Calculations on trigonal MoN2Zr in P-3m1, no. 164 with PBEsol (remark: without LO-TO splitting) yield an ω_max(Γ) of 573 cm⁻¹.
With PBEsol, we obtain for cubic AlB3P4 in P-43m, no. 215 (remark: without LO-TO splitting) an ω_max(Γ) of 699 cm⁻¹.
With PET-MAD-S 1.6 (machine-learned potential), we obtain for GaAlBAs3 in P3m1 (remark: without LO-TO splitting) an ω_max(Γ) of 620 cm⁻¹.
With EAM (force field), we obtain for orthorhombic AuPd2 in Immm, no. 71 (remark: without LO-TO splitting) an ω_max(Γ) of 167 cm⁻¹.
With SevenNet-0 (machine-learned potential), we obtain for trigonal Mg2O3Zn in P-3m1, no. 164 (remark: without LO-TO splitting) an ω_max(Γ) of 594 cm⁻¹.
Calculations on trigonal BaO3Sr2 in P-3m1, no. 164 (-2% uniaxial deformation along [0001]) with rigid-ion Morse (force field) (remark: without LO-TO splitting) yield an ω_max(Γ) of 454 cm⁻¹.
With SevenNet-l3i5 (machine-learned potential), we obtain for rhombohedral Cu2O5Zn3 in R3m, no. 160 (remark: without LO-TO splitting) an ω_max(Γ) of 515 cm⁻¹.
Calculations on KMnH3 in Pm-3m with PET-OMat-S (machine-learned potential) (remark: without LO-TO splitting) yield an ω_max(Γ) of 998 cm⁻¹.
With PET-MAD-S 1.6 (machine-learned potential), we obtain for LaH2 in Fm-3m (on the lattice of LuH2) (remark: without LO-TO splitting) an ω_max(Γ) of 1413 cm⁻¹.
With PBEsol, we obtain for monoclinic BLiSe2 in Cm, no. 8 (remark: without LO-TO splitting) an ω_max(Γ) of 813 cm⁻¹.
Calculations on nitratine (sodium nitrate) with PBE (remark: without LO-TO splitting) yield an ω_max(Γ) of 1368 cm⁻¹. In the lab, NaNO3 (R-3c) shows a highest zone-centre phonon of 1384 cm⁻¹ (powder, film, micro-Raman).
Calculations on tetragonal Al2CoRh in P4/mmm, no. 123 (+1.5% uniaxial deformation along [100]) with RPBE (remark: without LO-TO splitting) yield an ω_max(Γ) of 368 cm⁻¹.
With PET-OMat-S (machine-learned potential), we obtain for NiFeTiO5 in Amm2 (remark: without LO-TO splitting) an ω_max(Γ) of 744 cm⁻¹.
Calculations on tetragonal Ca2GaO6Ta in I4/m, no. 87 with PBEsol (remark: without LO-TO splitting) yield an ω_max(Γ) of 848 cm⁻¹.
With PBEsol, we obtain for tetragonal Ba3Hf2O9Pb in P4/mmm, no. 123 (remark: without LO-TO splitting) an ω_max(Γ) of 728 cm⁻¹.
Calculations on CsCl-type CoSi in Pm-3m with PBEsol (remark: without LO-TO splitting) yield an ω_max(Γ) of 284 cm⁻¹. In the lab, CoSi (P213) shows a highest zone-centre phonon of 420 cm⁻¹ (single crystal, infrared reflectivity).
With bond-order (force field), we obtain for zinc-blende CdTe in F-43m (+2.4% biaxial strain in the (001) plane) (remark: without LO-TO splitting) an ω_max(Γ) of 181 cm⁻¹. Experimentally, unstrained CdTe (F-43m) has a highest zone-centre phonon of 141 cm⁻¹ (Raman scattering).
Calculations on WZ indium arsenide (under biaxial strain of +2.4% in the (11-20) plane) with PBEsol (remark: without LO-TO splitting) yield an ω_max(Γ) of 205 cm⁻¹. Measurements on InAs (P63mc) find a highest zone-centre phonon of 217.2 cm⁻¹ (nanostructure, 78 K, Raman scattering).
With SevenNet-0 (machine-learned potential), we obtain for monoclinic Mo3TaW3 in Cm, no. 8 (remark: without LO-TO splitting) an ω_max(Γ) of 176 cm⁻¹.
Calculations on half-Heusler TbNiSb in F-43m with MACE-MPA-0 (machine-learned potential) (remark: without LO-TO splitting) yield an ω_max(Γ) of 168 cm⁻¹.
Calculations on orthorhombic Ag6SnZn in Pmm2, no. 25 with PBEsol (remark: without LO-TO splitting) yield an ω_max(Γ) of 174 cm⁻¹.
Calculations on a 2D slab of titanium diselenide (TiSe2) with PBEsol (remark: without LO-TO splitting) yield an ω_max(Γ) of 309 cm⁻¹.
With WC, we obtain for tetragonal lead zirconate (PbZrO3) in P4mm, no. 99 (remark: without LO-TO splitting) an ω_max(Γ) of 567 cm⁻¹.
With SevenNet-0 (machine-learned potential), we obtain for cubic Co2FeMg in Fm-3m, no. 225 (remark: without LO-TO splitting) an ω_max(Γ) of 352 cm⁻¹.
Calculations on orthorhombic NbSi2V in Immm, no. 71 with vdW-DF-cx (remark: without LO-TO splitting) yield an ω_max(Γ) of 414 cm⁻¹.
With GFN1-xTB (tight binding), we obtain for rock salt titanium carbide (under 2.5 GPa) (remark: without LO-TO splitting) an ω_max(Γ) of 390 cm⁻¹.
With MACE-MPA-0 (machine-learned potential), we obtain for triclinic ordered Sn0.25Si0.75O2 in P1, no. 1 (remark: without LO-TO splitting) an ω_max(Γ) of 1112 cm⁻¹.
With PET-OMat-S (machine-learned potential), we obtain for HfCoPdSi2 in Cmme (remark: without LO-TO splitting) an ω_max(Γ) of 519 cm⁻¹.
Calculations on hexagonal rubidium fluoride (RbF) in P63/mmc, no. 194 with PET-MAD-S 1.6 (machine-learned potential) (remark: without LO-TO splitting) yield an ω_max(Γ) of 187 cm⁻¹. In experiments on RbF (Fm-3m), the highest zone-centre phonon is 156 cm⁻¹ (far-infrared reflection).
Calculations on CuAu-ordered GaSb0.5As0.5 in P-4m2, no. 115 with PBE (remark: without LO-TO splitting) yield an ω_max(Γ) of 224 cm⁻¹.
Calculations on tetragonal O2SnZn in P4mm, no. 99 with LDA (remark: without LO-TO splitting) yield an ω_max(Γ) of 554 cm⁻¹.
Calculations on a 2D slab of molybdenum diselenide (MoSe2) with SCAN (remark: without LO-TO splitting) yield an ω_max(Γ) of 350 cm⁻¹.